With PBE, we obtain for Ag (silver) (space group Fm-3m) a bulk modulus of 93 GPa. Measurements on it find a bulk modulus of 100.7 GPa (300 K).
With PBE, we obtain for ordered Zr0.5Ti0.5Ge (space group R-3m) (+1.6% strain applied along the [0001] axis) a volume of 19 Å³ per atom.
Calculations on Ca1 In2 O8 Si2 (space group P-3c1) with MACE-MPA-0 (machine-learned potential) yield an elastic constant C44 of 23.02 GPa.
With BKS (force field), we obtain for orthorhombic tridymite (silica) (space group C222_1) (+1% strain applied along the [100] axis) a volume of 15 Å³ per atom. As measured, unstrained SiO2 (C2221) has a volume of 15.08 Å³/atom (diffraction).
Calculations on beta-tin silicon (space group I4_1/amd) (ε_biax = +2% in the (001) plane) with PBEsol yield a volume of 15 Å³ per atom. As measured, unstrained Si (Fd-3m) has a volume of 20.02 Å³/atom (300 K, diffraction).
With PBE, we obtain for cubic SRO (space group Pm-3m) (remark: not the ground state) a net moment of 0.4 μB per atom. As measured, SrRuO3 (Pnma) has a saturation moment per atom of 0.32 μB.
With MACE-MPA-0 (machine-learned potential), we obtain for Mo1 S3 Ti1 (space group P2_1/m) (ε_biax = -1.5% in the (001) plane) an energy relative to the unstrained cell of 4.401 meV/atom and a mean in-plane stress, positive in tension of -2.820 GPa.
With r2SCAN, we obtain for Co2 F2 O4 Se1 (space group C2/c) a largest spin moment on one atom of 2.690 μB.
With PBEsol, we obtain for Mn6 N2 Pt1 Ru1 (space group P4/mmm) (+1.5% biaxial (001) strain at constant perpendicular cell length) (remark: doubtful) a density of states within about 0.2 eV of the Fermi level of 0.790 states/eV per atom, a spin polarisation near the Fermi level of 18.19 %, a largest spin moment on one atom of 3.125 μB, an energy relative to the unstrained cell of 5.303 meV/atom and a mean in-plane stress, positive in tension of 5.709 GPa.
With PET-MAD-S 1.6 (machine-learned potential), we obtain for BaSnGe3O9 (space group P-6c2) (at 4 GPa) a volume of 15 Å³ per atom. Experimentally, BaSnGe3O9 (P-6c2) at ambient pressure has a volume of 15.04 Å³/atom (diffraction).
Calculations on Ga1 N3 Sc2 (space group P-3m1) (ε_biax = -1% in the (0001) plane) with GW (G0W0 from PBE) yield a calculated smallest direct gap of 2.897 eV.
Calculations on ordered In0.5Ga0.5AlSe3 (space group R3) with PBE yield an energy of formation of -0.6 eV per atom.
Calculations on α-Zr (space group P63/mmc) (at 4 GPa) with r2SCAN yield a calculated band gap of 0.0 eV. Experiment gives Zr (P63/mmc) at ambient pressure a band gap of 0 eV (a metal, no gap).
Calculations on β-LiPb with PBEsol yield a density of states within about 0.2 eV of the Fermi level of 0.342 states/eV per atom, a mean Fermi velocity of 13.97 10⁵ m/s, a shear modulus (Hill average) of 13.18 GPa, a Young's modulus (Hill average) of 35.31 GPa, an elastic constant C11 of 48.33 GPa and an elastic constant C12 of 30.97 GPa.
Calculations on alpha-tantalum hemicarbide (ε_biax = -1% in the (0001) plane) with PBE (remark: without LO-TO splitting) yield a top optical phonon of 661 cm⁻¹.
With PET-OMat-S (machine-learned potential), we obtain for PdAuZn2Ge2 (space group R3m) an energy of formation of -0.2 eV per atom.
Calculations on A-type lanthanum oxide (ε_biax = +1% in the (0001) plane) with PW91 yield a volume of 17 Å³ per atom. Measurements on unstrained La2O3 (Ia-3) find a volume of 18.62 Å³/atom (diffraction).
Calculations on B2 CuZr with revPBE yield a volume of 18 Å³ per atom.
Calculations on Ti4MoC2N3 (space group R3m) with TPSS yield a calculated band gap of 0.0 eV.
Calculations on BaAl2PbO6 (space group P4/mmm) (at 1.5 GPa) with PBEsol yield a density of states within about 0.2 eV of the Fermi level of 0.519 states/eV per atom.
Calculations on Al1 B1 N1 P1 (space group Pmc2_1) with MACE-MPA-0 (machine-learned potential) yield a shear modulus (Hill average) of 43.53 GPa, a Young's modulus (Hill average) of 115.3 GPa, a Poisson's ratio (Hill average) of 0.325, a longitudinal speed of sound in a polycrystal of 7.649 km/s, a transverse speed of sound in a polycrystal of 3.897 km/s and an elastic Debye temperature of 568.0 K.
Calculations on beta-bismuth niobate with LDA yield a calculated band gap of 2.6 eV. Measurements on BiNbO4 (P-1) find an optical gap of 3.36 eV (at an unstated temperature, by diffuse reflectance, on a polycrystal).
With PBE, we obtain for Mn5 Sn2 Ti1 (space group Amm2) (ε_biax = -1.5% in the (100) plane) (remark: doubtful) a lattice constant a of 4.422 Å, a lattice constant b of 5.639 Å, a lattice constant c of 9.181 Å, a density of 8.123 g/cm³, a mean distance to the nearest neighbour of 2.521 Å and a shortest distance from Ti to its first shell of neighbours of 2.457 Å.
Calculations on Co2 Fe3 Mn1 (space group P-3m1) with PBEsol yield a density of states within about 0.2 eV of the Fermi level of 1.007 states/eV per atom, a spin polarisation near the Fermi level of 28.15 % and a largest spin moment on one atom of 2.545 μB.